Computed values

r²SCAN run on RuWO5 (space group Pmma) finished: V/N = 13 Å³ per atom
GGA-PBEsol run on CoNiSn4 (space group R-3m), (11-20) surface, 6.5 Å film finished: vacuum work function = 4.5 eV
r²SCAN run on Rb2TcBr2I4 (space group C2/m) finished: V/N = 37 Å³ per atom
GGA-PBEsol run on LaZr8 (space group I4/mmm), neutral zirconium-site vacancy (next to 1 La and 11 Zr), in the zirconium-rich limit, using a cell of 27 atoms finished: energy of formation = 1.4 eV
optB88-vdW run on Sc6PtSe2 (space group P-62m) (remark: doubtful: it includes the strain energy of another functional's geometry) finished: formation energy from the elements = -1.0 eV per atom
PET-MAD-S 1.6 (machine-learned potential) run on dicopper tin trisulfide (Cu2SnS3) (space group Cmc2_1) finished: formation energy from the elements = -0.4 eV per atom; vs experimental value: Cu2SnS3 (Cc): formation enthalpy -264 kJ/mol (from its formation enthalpy from sulphides)
r²SCAN run on MgSc2MoO6 (space group R3), neutral O interstitial, 40-atom cell finished: net μ_spin per cell = 6 Bohr magnetons, highest spin magnetic moment among all atomic sites = 1.155 Bohr magnetons
r²SCAN run on AgHg2InSe4 (space group I-42m), neutral indium-site vacancy, 32-atom cell, chemical potentials of the pure elements finished: energy of formation = 4.0 eV